Experimentally, SiSe2 (Ibam) has a volume of 28.25 Å³/atom (diffraction). At the HSE06+D3 level, SiSe2 (P4_2/nmc) shows a volume of 23.3 Å³ per atom. At the r2SCAN+U+rVV10 level, the (011) surface of Cu(IO3)2 (P21) (remark: may be polar) shows a surface energy of 0.66 J/m². At the r2SCAN level, Ta3SnC (Cmcm) shows a density of 13.93 g/cm³, an energy above competing phases of 128 meV/atom, a cohesive energy of 7.26 eV/atom and a states at Fermi level of 0.51 per eV per atom. According to Slack's formula on r2SCAN's elastic constants, In8ZrSi7O28 (Cm) has a lattice thermal conductivity at 300 K by Slack's formula of 2.2 W/(m K). According to r2SCAN, CeZr3O8 (I-42m) has an elongation of the equilibrium shape of 1, a flatness of the equilibrium shape of 1.097, a mean surface energy of the equilibrium shape of 1.17 J/m², a formation energy of a 5 nm particle of -3.567 eV per atom and a sphericity of the equilibrium shape of 0.92. According to r2SCAN+rVV10, Cu2Cd3Cl8 (C2/m) has an energy of formation of -1.17 eV per atom. According to an optimally tuned hybrid (PBE-based, with a spin-orbit correction), Ag2HgSiSe3S (Cm) has a theoretical excess of the least direct gap over the band gap, by the optimally tuned hybrid of 0.09 eV. At the GW (G₀W₀@r2SCAN) level, In2GeSe (I-42d) (start: r²SCAN) shows a theoretical band gap of 0.40 eV.